Q: What does r2SCAN give for double perovskite Ca2AlTaO6?
A: The static dielectric constant ε_0 is 21.2.
Experimentally, Ca(Al0.5Ta0.5)O3 (alloy, perovskite, P21/c) has a static permittivity of 20 (ceramic, microwave frequency).

Q: What does HSEsol give for NaCl-type SrSe?
A: The static dielectric constant ε_0 is 10.3.
When it is measured, the static permittivity is 8.5.

Q: What does r2SCAN give for yttrium aluminum garnet (Y3Al5O12)?
A: The static dielectric constant ε_0 is 11.1.
Experimentally, it has a static permittivity of 10.6 (garnet, single crystal, 289 K, at 20.2 GHz).

Q: What does r2SCAN give for alpha-BiB3O6 in #5?
A: The static dielectric constant ε_0 is 8.6.
In the lab, it shows a static permittivity of 13.8 (α, single crystal, 298 K, component eps33, constant stress).

Task: estimate the HSE06+D3 result for tetragonal KN3.
Answer: static dielectric constant ε_0 5.2
In the lab, it shows a static permittivity of 6.9.

Q: What does PBE+D3 give for MgTa2O6 in P42/mnm?
A: The static dielectric constant ε_0 is 33.1.
As measured, MgTa2O6 (P42/mnm) has a static permittivity of 30.3 (ceramic, at microwave frequencies).

Q: What does r2SCAN give for Na2W2O7 in #64?
A: The static dielectric constant ε_0 is 8.6.
In the lab, Na2W2O7 (Cmce) shows a static permittivity of 8.1 (ceramic, microwave frequency).

Q: What does r²SCANh give for CaGa2O4 in #33?
A: The static dielectric constant ε_0 is 11.2.
Measurements on CaGa2O4 (phase not stated) find a static permittivity of 10.6 (ceramic, microwave frequency, sintered at 1275 C).

Q: What does r²SCAN+rVV10 give for dolomite CaMg(CO3)2?
A: The static dielectric constant ε_0 is 7.4.
As measured, it has a static permittivity of 8 (dolomite).

Task: estimate the r2SCAN result for Ba5Nb4O15 in #164.
Answer: static dielectric constant ε_0 73.3
Experimentally, it has a static permittivity of 38.4 (polycrystal, microwave TE011 resonance).

Task: estimate the r2SCAN result for columbite CaNb2O6.
Answer: static dielectric constant ε_0 19.1
In experiments on it, the static permittivity is 22.8 (298 K, component 11, at 5-500 kHz).

Task: estimate the HSEsol result for orthoferrite YbFeO3 in Pnma.
Answer: static dielectric constant ε_0 26.7

Q: What does LDA give for calcite CaCO3?
A: The static dielectric constant ε_0 is 9.0.
Measurements on it find a static permittivity of 8 (calcite, 300 K).

Q: What does RPBE give for wolframite-type MgMoO4?
A: The static dielectric constant ε_0 is 17.2.
Experiment gives MgMoO4 (C2/m) a static permittivity of 7.07 (ceramic, microwave frequency).

Task: estimate the r²SCANh result for euclase (BeAlSiO4(OH)).
Answer: static dielectric constant ε_0 6.4
Measurements on it find a static permittivity of 6.64 (a mean over directions, by parallel-plate capacitance, on a single crystal).

Task: estimate the HSE06 result for chalcopyrite ZnSiP2 in #122.
Answer: static dielectric constant ε_0 10.6
When it is measured, the static permittivity is 11.2.

Task: estimate the r²SCAN+D3 result for CsCl-type CsBr in #221.
Answer: static dielectric constant ε_0 6.7
In experiments on it, the static permittivity is 6.51 (298 K, at 2 MHz).

Q: What does r²SCAN+rVV10, with HSE06's ε∞ give for columbite CoNb2O6?
A: The static dielectric constant ε_0 is 23.7.
In experiments on CoNb2O6 (Pbcn), the static permittivity is 20.5 (ceramic, at microwave frequencies).

Q: What does revPBE give for zinc-blende ZnSe in #216?
A: The static dielectric constant ε_0 is 11.0.
In experiments on it, the static permittivity is 9.2 (zincblende).

Q: What does HSE06 give for CaTe2O5 in #14?
A: The static dielectric constant ε_0 is 12.1.
In experiments on CaTe2O5 (phase not stated), the static permittivity is 19.3 (ceramic, at 10 GHz).

Q: What does PBEsol+U give for LiFePO4 in #62 (remark: on the crystal relaxed again in that, with a U of 3.5 eV on Fe)?
A: The static dielectric constant ε_0 is 8.8.

Task: estimate the r²SCAN+D3 result for SrGa2S4 in #70.
Answer: static dielectric constant ε_0 8.5
Experimentally, it has a static permittivity of 14 (orthorhombic).

Task: estimate the r²SCAN+D4 result for livingstonite HgSb4S8.
Answer: static dielectric constant ε_0 71.2
In the lab, it shows a static permittivity of 105 (livingstonite, along c, 295 K, at 10 GHz, varies 90-125 between specimens).

Task: estimate the PBEsol result for beryl (Be3Al2Si6O18).
Answer: static dielectric constant ε_0 5.5
As measured, it has a static permittivity of 6.75 (beryl).